DFT results

| Compound | Space group | System | Theory | Remark | Result | expt. |
|---|---|---|---|---|---|---|
| Y2SiO5 | C2/c | - | a fit to the RPA's screening (on r2SCAN's bands) | - | screening parameter 1.37 Å⁻¹ | - |
| Cu5O2(PO4)2 | P-1 | (1-11) surface | r2SCAN+U | - | specific surface energy 0.81 J/m² | - |
| TbSbTe | P4/nmm | - | r2SCAN+rVV10 | - | shear elastic modulus 34 GPa; elastic modulus (E) 88 GPa | - |
| IrOsCe4 | C2/c, monoclinic | - | r2SCAN+rVV10 | - | calculated energy band gap 0.00 eV | - |
| Ni4CaB4 | P4_2/n, tetragonal | - | DFT (r2SCAN) | - | heat of formation -0.35 eV atom⁻¹ | - |
| scheelite-type LuVO4 | I41/a | - | DFT (r2SCAN) | - | mean atomic volume 11.3 Å^3/atom | LuVO4 (I41/amd): volume 12.80 Å³/atom (298 K, diffraction) |
| Ca4Sb2S | I-42d, tetragonal | (1 1 2)-oriented surface | r2SCAN+rVV10 | may be polar | specific surface energy 0.74 J/m² | - |
| SrPd4P3 | P4/mmm | - | DFT (r2SCAN) | - | heat of formation -0.71 eV atom⁻¹ | - |
| LiCuAl2Te4 | I-4 | - | DFT (r2SCAN) | - | calculated density 4.63 g/cm^3; energy above the convex hull of competing phases 10 meV per atom; E_coh 3.35 eV atom⁻¹ | - |
| Ta16ScBa7O48 | P-31m, trigonal | - | r2SCANh | - | heat of formation -3.24 eV atom⁻¹ | - |
| Zr5LaN4 | C2/m, monoclinic | - | DFT (r2SCAN) | - | net magnetization 0.00 μB per atom | - |
| L12 Rh3Ta | - | (2 1 1)-oriented surface | DFT-PBEsol | - | specific surface energy 3.12 J/m² | - |
| Nb6Zr6C11 | C2/m, monoclinic | - | DFT (r2SCAN) | - | adsorption energy E_ads of F at the r2SCAN level -1.999 eV | - |
| wurtzite ZnSe | P6_3mc, hexagonal | - | r2SCAN+rVV10 | - | heat of formation -0.82 eV atom⁻¹ | ZnSe (F-43m): formation enthalpy -163 kJ/mol |
| MgY2Te | Cmcm, orthorhombic | - | r2SCAN+rVV10 | - | incompressibility 55 GPa | - |
| GaCoCe | C2/m, monoclinic | (2 0 -1)-oriented surface, no spin | DFT (r2SCAN) | - | work function Φ 2.45 eV | - |